Within DFT-PBE, RhNi2 (P-3m1) is found to have a magnetic moment per atom of 0.7 μB/atom. Within DFT-r2SCAN, Ca5HfMn4O15 (R-3m) is found to have a magnetic moment per atom of 0.0 μB/atom. Within PBE+U, Gd3MnGaS7 (P6_3) is found to have a magnetic moment per atom of 0.0 μB/atom. Within PBE+U, SrV2CrO7 (Pmmn) is found to have a magnetic moment per atom of 0.4 μB/atom. Within PBE+D3(BJ), Cd3CuO4 (C2/m) is found to have a magnetic moment per atom of 0.1 μB/atom. A freestanding sheet of SnNiBr4 (at the lattice parameters of CoNiBr4) was studied in DFT-PBE, where its magnetic moment per atom equals 0.3 μB/atom. Within TPSS, CoSi (Pmmn) is found to have a magnetic moment per atom of 0.2 μB/atom. PdRuFe4 (Cmme) was studied in DFT (LDA), where its magnetic moment per atom equals 1.9 μB/atom. RbBaCrO3 (Cmce) was studied in DFT-r2SCAN, where its magnetic moment per atom equals 0.5 μB/atom. Within DFT-PBEsol, CaCoNiP2 (I-4m2) (+3.6% [001] uniaxial strain) is found to have a magnetic moment per atom of 0.2 μB/atom. Ni (Fm-3m) was studied in LAK, where its magnetic moment per atom equals 0.8 μB/atom. Experiment gives it a saturation moment per atom of 0.62 μB (ground state). Within DFT-r2SCAN, MnB2 (P6/mmm) (remark: not the ground state) is found to have a magnetic moment per atom of 0.7 μB/atom. Measurements on it find a saturation moment per atom of 0.0833 μB (AlB2 type, bulk magnetic measurements). Within DFT-PBE, CrTiCN (Pmmm) ((001) biaxial strain, ε = -1.2%) is found to have a magnetic moment per atom of 0.0 μB/atom. Within PW91, CoNiSi (F-43m) (at the lattice parameters of PtNiSi) is found to have a magnetic moment per atom of 0.6 μB/atom. Ca3MnO4 (P4/mmm) was studied in DFT-PBEsol (remark: not the ground state), where its magnetic moment per atom equals 0.6 μB/atom. K2V2O3F2 (C2/m) was studied in DFT-r2SCAN, where its magnetic moment per atom equals 0.0 μB/atom. Within DFT-PBE, Mn3SnP (R-3m) is found to have a magnetic moment per atom of 0.0 μB/atom. Within DFT-PBE, TiCoPtCu (Pmmm) (at the lattice parameters of TiCoPtAl) is found to have a magnetic moment per atom of 0.0 μB/atom. Within BLYP, spinel CoRh2O4 ((001) biaxial strain, ε = +2%) is found to have a magnetic moment per atom of 0.0 μB/atom. Within DFT (LDA), FePS3 (C2/m) (remark: not the ground state) is found to have a magnetic moment per atom of 0.0 μB/atom. Within vdW-DF-cx, CsTiCl3 (P6_3/mmc) (remark: doubtful: the k-mesh, or the interpolation on it, may be too coarse) is found to have a magnetic moment per atom of 0.2 μB/atom. Within DFT-r2SCAN, Cs2TlNiF6 (Fm-3m) is found to have a magnetic moment per atom of 0.1 μB/atom. Within DFT (LDA), TiVO3 (R3c) (remark: not the ground state) is found to have a magnetic moment per atom of 0.2 μB/atom. spinel ZnCr2S4 (Fd-3m) was studied in r2SCAN+rVV10, where its magnetic moment per atom equals 0.9 μB/atom. In the lab, it shows a saturation moment per atom of 0.8571 μB (single crystal, in a saturating field, 1.5 K, pulsed-field magnetisation). HfVTi2O8 (Cmm2) (+0.5% biaxial strain in the (100) plane) was studied in optB86b-vdW, where its magnetic moment per atom equals 0.1 μB/atom. WFe (Cmmm) ((001) biaxial strain, ε = -3.6%) was studied in DFT-PBEsol, where its magnetic moment per atom equals 0.0 μB/atom. Within LDA (VWN), Fe3Ni2 (Fmmm) is found to have a magnetic moment per atom of 1.6 μB/atom. When Fe0.6Ni0.4 (alloy, Fm-3m) is measured, the saturation moment per atom is 1.8 μB (experimental value quoted from Swartzendruber et al.). Within DFT-PBE, FePtAuNi (Pmmm) (under 4 GPa pressure) is found to have a magnetic moment per atom of 0.0 μB/atom. CaLu2Ni2In7 (R-3m) was studied in DFT-PBE, where its magnetic moment per atom equals 0.0 μB/atom. Within PBE+U, Sb2Ti2V2O11 (C2/m) is found to have a magnetic moment per atom of 0.1 μB/atom. Within LDA+U, VI2 (P-3m1) is found to have a magnetic moment per atom of 1.0 μB/atom. Within DFT (LDA), Fe5Co4Pt (P4/mmm) is found to have a magnetic moment per atom of 2.0 μB/atom.